When TaRuRh<sub>2</sub> (P4/mmm) is calculated with GGA-PBEsol, the volume is 14 Å³/atom. When Cs<sub>2</sub>ZrCl<sub>4</sub>Br<sub>2</sub> (C2/m) is calculated with HSE, the volume is 35 Å³/atom. When ordered In<sub>0.75</sub>Ga<sub>0.25</sub>P<sub>0.25</sub>Sb<sub>0.75</sub> (R3m) (under an applied pressure of 1.5 GPa) is calculated with PET-OMat-S (machine-learned potential), the volume is 31 Å³/atom. When ordered Mg<sub>0.25</sub>Zn<sub>0.75</sub>S (Amm2) is calculated with optB88-vdW, the volume is 22 Å³/atom. We ran AM05 on CsTlInNbTe4 (I222) and found that its volume is 39 Å³/atom. When V<sub>6</sub>RhNi (Pm-3) is calculated with r2SCAN+SOC, the volume is 13 Å³/atom. When CaCdZn<sub>2</sub>Te<sub>4</sub> (P-4m2) is calculated with r²SCAN, the volume is 34 Å³/atom. We ran DFT-LDA on C15 TaV2 (Fd-3m) and found that its volume is 14 Å³/atom. Measurements on TaV2 (Fd-3m) find a volume of 15.29 Å³/atom (diffraction). When TiZn<sub>2</sub>Al (P4/mmm) is calculated with OFR2, the volume is 15 Å³/atom. We ran r²SCAN on BaScB<sub>2</sub>O<sub>6</sub> (R-3) and found that its volume is 13 Å³/atom. We ran HSE12 on MgIn<sub>2</sub>GeN<sub>4</sub> (I-42m) and found that its volume is 13 Å³/atom. When ordered Rb<sub>0.5</sub>K<sub>1.5</sub>O (P-4m2) is calculated with GGA-PBEsol, the volume is 22 Å³/atom.